[DFT (LDA)] NbPSe (P4/nmm): volume = 17 Å³ per atom [experimental value: NbPSe (Immm): volume = 17.15 Å³/atom (diffraction)]
[r2SCAN+rVV10] C₁₈H₁₂Br₄ (P-1): volume = 12 Å³ per atom
[DFT-PBEsol] 36H-SiC (P3m1), +0.5% biaxial strain in the (0001) plane: volume = 10 Å³ per atom [experimental value: unstrained SiC (P3m1): volume = 10.33 Å³/atom (diffraction)]
[DFT-PBEsol] Sr2Bi2S7 (Imma), at 8 GPa: volume = 23 Å³ per atom
[DFT-PBEsol] NbSnAs (P4/nmm): volume = 19 Å³ per atom
[DFT-r2SCAN] Ag₂ZnSiO₄ (Pc), +1.5% biaxial strain in the (010) plane: volume = 13 Å³ per atom [experimental value: unstrained Ag2ZnSiO4 (Pc): volume = 12.98 Å³/atom (diffraction)]
[BLYP+D3(BJ)] BaP₂O₄H₄ (Ccce), +1% uniaxial strain along [001] (remark: doubtful: it relaxed to a cell whose proportions differ from the given one's by over 8%): volume = 12 Å³ per atom [experimental value: unstrained BaP2O4H4 (Ccce): volume = 13.64 Å³/atom (296 K, diffraction)]
[DFT-r2SCAN] La₃GeS₂ (C2/c): volume = 27 Å³ per atom
[PET-OMat-S (machine-learned potential)] NaZn₂AlSe₄ (I-42m): volume = 25 Å³ per atom
[DFT-r2SCAN] Hf₃Zr₃GeSi₂ (P-62m), +1% biaxial strain in the (11-20) plane: volume = 20 Å³ per atom
[rVV10] Kr (Fm-3m): volume = 42 Å³ per atom
[DFT-r2SCAN] NiCuGaAl (F-43m): volume = 12 Å³ per atom
[DFT-HSE06] RbTe (P-62m): volume = 48 Å³ per atom
[HSE06+D3] HgF (I4/mmm), at 0.5 GPa: volume = 19 Å³ per atom [experimental value: HgF (I4/mmm) at ambient pressure: volume = 18.25 Å³/atom (diffraction)]
[DFT-r2SCAN] Y₂CN₂O₂ (P-3m1): volume = 14 Å³ per atom
[PET-MAD-S 1.6 (machine-learned potential)] TiCu₃Al₈ (C222): volume = 16 Å³ per atom
[DFT-r2SCAN] Au₂CdGeSe₂Te₂ (Fmm2): volume = 29 Å³ per atom
[DFT-PBEsol] Zr₆AlSnC₂ (Fm-3m): volume = 18 Å³ per atom
[DFT-r2SCAN] Mo₄Co₃Ir (Pmm2), at 6 GPa: volume = 13 Å³ per atom
[rev-vdW-DF2] Al₂Si₄Se₁₁ (P-1): volume = 28 Å³ per atom
[SevenNet-l3i5 (machine-learned potential)] Mn₂IrCo₂PdAl₂ (P4mm): volume = 13 Å³ per atom
[DFT-PBEsol] WS₃ (Pm-3m), -0.5% uniaxial strain along [111] (remark: doubtful: the k-mesh, or the interpolation on it, may be too coarse): volume = 25 Å³ per atom
[r2SCAN+rVV10] CdGeIn2O5 (P3m1): volume = 13 Å³ per atom
[DFT-r2SCAN] AgBGeS₄ (I-4): volume = 20 Å³ per atom